Calculated properties

Crystal; Space group; System; measured; Functional; Result
LiCu2S2; P-4m2; -; -; r2SCAN meta-GGA; magnetization M 0.00 μB/atom
NaAsSe2; C2/c, monoclinic; -; NaAsSe2 (Pc): optical gap 1.87 eV (roughly, from a Tauc plot that assumes a direct gap, at room temperature, by diffuse reflectance, on a powder); HSE06 hybrid DFT; calculated min. direct gap 1.78 eV
LiCaCl3; C2/c, monoclinic; temperature: 300; -; Boltzmann equation in PET-MAD, on a structure that the potential relaxed and DFT didn't; "wave-like tunneling fraction of κL at 300 K from the Boltzmann transport equation with a machine learning potential 27 %; τ_4ph⁻¹/τ_tot⁻¹ for heat-carrying phonons at T = 300 K (machine-learned potential, Boltzmann equation) 19 %; phonon mean-free-path at a normalised accumulated thermal conductivity of 0.5 at 300 K (Peierls–Boltzmann equation, ML interatomic potential) 10.9 nm"
Na4ZnTeO6; C2; -; -; HSE06 hybrid DFT; formation energy -1.55 eV per atom
GaPO4; I-4, tetragonal; -; -; a calculation of effective masses (r2SCAN on HSE06's structure, without spin-orbit coupling); "average effective mass of holes 13.20 m_e; electron effective mass for density of states calculations 0.56 m_e; minimum directional electron effective mass 0.54 m_e; heaviest principal electron mass 0.58 m_e; splitting between the lowest and next conduction bands at the conduction band minimum 3.90 eV; valence-band DOS effective mass 22.31 m_e"
LaNiSbH2; P63/mmc, hexagonal; -; -; r2SCAN meta-GGA; magnetization M 0.00 μB/atom
Mg3SbN; Pm-3m, cubic; -; -; HSE06 hybrid DFT; formation energy -0.69 eV per atom
Ba2Ni; Pa-3, cubic; -; -; r2SCAN meta-GGA; average volume per atom 38.4 Å³ per atom
LiPtH3; Pm-3m, cubic; -; -; a learned potential, which relaxed it where DFT didn't; "relaxed volume (MLIP only) 8.45 Å³ per atom; formation energy of the structure optimised solely with a machine-learnt potential -0.260 eV per atom; ML-potential energy above competing phases at the potential's own optimised structure 73 meV per atom"
AgNbMoO6; P21, monoclinic; -; -; an independent-particle absorption spectrum (r2SCAN, shifted to HSE06's gap); "589 nm birefringence 0.169; index of refraction at 589 nm 2.49; calculated offset of the absorption edge above Eg 0.15 eV"
M-YNbO4; -; -; -; r2SCAN, of the electrons alone, at long wavelengths; "index of refraction 2.113; birefringence Δn 0.113"
Rb3Nb2O6; I4/mmm, tetragonal; -; -; PBEsol with the coupling to phonons; γ 6.75 mJ/(mol K²)